First-principles data

* Pd4Ni3 (R-3m): PBEsol magnetization M 0.50 Bohr magnetons per atom
* hexagonal Ni3Fe (P-6m2): PBEsol magnetization M 1.10 Bohr magnetons per atom; vs lab value: Ni3Fe (Cu3Au type, Pm-3m): saturation moment per atom 1.2 μB (ordered, approximate)
* monoclinic KNiV2O7 (P2/c): r2SCAN magnetization M 0.09 Bohr magnetons per atom
* FeB-type MnB (Pnma), +4.5% biaxial strain in the (001) plane: PBE magnetization M 0.95 Bohr magnetons per atom; vs lab value: unstrained MnB (Pnma): saturation moment per atom 0.97 μB (0 K)
* Cr2CoGa (Fm-3m), at 6 GPa: r2SCAN magnetization M 1.72 Bohr magnetons per atom
* monoclinic Fe5Co3 (C2/m), (001) biaxial strain, ε = +2.4%: PBEsol magnetization M 2.25 Bohr magnetons per atom
* tetragonal Ba2SbVO6 (P4/mmm), ferromagnetically ordered: LAK magnetization M 0.16 Bohr magnetons per atom
* Cu3Au-type VPt3, -1.5% biaxial strain parallel to (111), zero out-of-plane strain: PBE magnetization M 0.31 Bohr magnetons per atom; vs lab value: unstrained VPt3 (Pm-3m): saturation moment per atom 0.025 μB (4.2 K, high-field magnetization to 150 kOe)
* rhombohedral Mn2ZrTiO6 (R3), (0001) biaxial strain, ε = -1.5%: revPBE magnetization M 0.00 Bohr magnetons per atom
* VO2 (I4/m), at 10 GPa: HSE03 magnetization M 0.33 Bohr magnetons per atom
* rhombohedral Mo2CrN3 (R-3): PBEsol magnetization M 0.07 Bohr magnetons per atom
* tetragonal Mn3Al (I4/mmm): r2SCAN magnetization M 0.51 Bohr magnetons per atom
* orthorhombic Ag2ZnCrF7 (Imma): PBE+U magnetization M 0.27 Bohr magnetons per atom
* BiFeTa2O8 (Cm), +1% uniaxial strain along [010]: PBEsol magnetization M 0.42 Bohr magnetons per atom
* trigonal PdNi2 (P-3m1): PBE magnetization M 0.56 Bohr magnetons per atom
* rhombohedral Li2Mn3GaO8 (R-3m), P = 16 GPa: LDA+U magnetization M 0.71 Bohr magnetons per atom
* monoclinic W2V2S7Se (Pm): optB88-vdW magnetization M 0.10 Bohr magnetons per atom
* rutile MoO2 (P4_2/mnm): PBE magnetization M 0.67 Bohr magnetons per atom
* B27 FeB, +2% biaxial strain parallel to (001), zero out-of-plane strain: PBEsol magnetization M 0.60 Bohr magnetons per atom; vs lab value: unstrained FeB (beta-FeB type, Pnma): saturation moment per atom 0.55 μB (4 K, magnetometry)
* orthorhombic TaVO4 (Pmn2_1): PBEsol magnetization M 0.32 Bohr magnetons per atom
* orthorhombic MnFe2 (Cmme), (100) biaxial strain, ε = +0.8%: PBEsol magnetization M 1.70 Bohr magnetons per atom
* L10 NiFe: WC magnetization M 1.60 Bohr magnetons per atom; vs lab value: Fe0.5Ni0.5 (alloy, Fm-3m): saturation moment per atom 1.65 μB (magnetisation)
* orthorhombic LuAgMnO4 (Pbcm): PBE+U magnetization M 0.43 Bohr magnetons per atom
* hexagonal FeSb (P6_3/mmc), ferromagnetically ordered: PBE magnetization M 0.63 Bohr magnetons per atom